formula	space group	case	theory	remark	result	expt.
VNbC	No. 156	-	LDA	-	density of states within about 0.2 eV of the Fermi level 0.621 states/eV per atom; mean Fermi velocity 2.343 10⁵ m/s	-
RuO2	P42/mnm	on the lattice of RhO2	GGA-PBEsol	-	density of states within about 0.2 eV of the Fermi level 0.566 states/eV per atom; Drude plasma energy (mean over directions) 3.669 eV; Drude plasma energy (in the basal plane) 3.647 eV; Drude plasma energy (along c) 3.713 eV; resistivity times mean free path, ρλ (mean over directions) 11.53 10⁻¹⁶ Ω m²; resistivity times mean free path, ρλ (in the basal plane) 11.97 10⁻¹⁶ Ω m²	RuO2 (P42/mnm): plasma energy 3.16 eV (in the basal plane, for light polarised along a, at 10 K and at room temperature, from optical reflectivity, on a single crystal); unstrained RuO2 (P42/mnm): plasma energy 5.22 eV (Drude term of Drude-Lorentz fit, bulk)
B1 LaTe	-	-	GGA-PBE	-	density of states within about 0.2 eV of the Fermi level 0.696 states/eV per atom; mean Fermi velocity 6.340 10⁵ m/s	-
SnGaPbH	No. 156	-	GGA-PBEsol	doubtful	density of states within about 0.2 eV of the Fermi level 0.166 states/eV per atom	-
MoNb	No. 67	-	revPBE	-	density of states within about 0.2 eV of the Fermi level 0.662 states/eV per atom; mean Fermi velocity 6.063 10⁵ m/s	-
AlRu	P63/mmc	on the lattice of AlCu	GGA-PBEsol	-	density of states within about 0.2 eV of the Fermi level 0.747 states/eV per atom; mean Fermi velocity 4.512 10⁵ m/s; shear modulus (Hill average) 118.3 GPa; Young's modulus (Hill average) 305.9 GPa; elastic constant C11 420.6 GPa; elastic constant C12 170.8 GPa	unstrained AlRu (Pm-3m): shear modulus 106 GPa (polycrystal, experimental column of Table 8), Young's modulus 267 GPa
MgPt	P-6m2	-	GGA-PBEsol	-	density of states within about 0.2 eV of the Fermi level 0.461 states/eV per atom; mean Fermi velocity 8.055 10⁵ m/s; shear modulus (Hill average) 42.76 GPa; Young's modulus (Hill average) 116.0 GPa; elastic constant C11 168.3 GPa; elastic constant C12 115.4 GPa	-
rock-salt TiN	Fm-3m	+2.4% uniaxial strain along [111], other dimensions held	GGA-PBEsol	-	density of states within about 0.2 eV of the Fermi level 0.415 states/eV per atom; mean Fermi velocity 7.115 10⁵ m/s; Drude plasma energy (mean over directions) 7.731 eV; Drude plasma energy (in the basal plane) 7.816 eV; Drude plasma energy (along c) 7.556 eV; resistivity times mean free path, ρλ (mean over directions) 6.057 10⁻¹⁶ Ω m²	unstrained TiN (Fm-3m): plasma energy 7 eV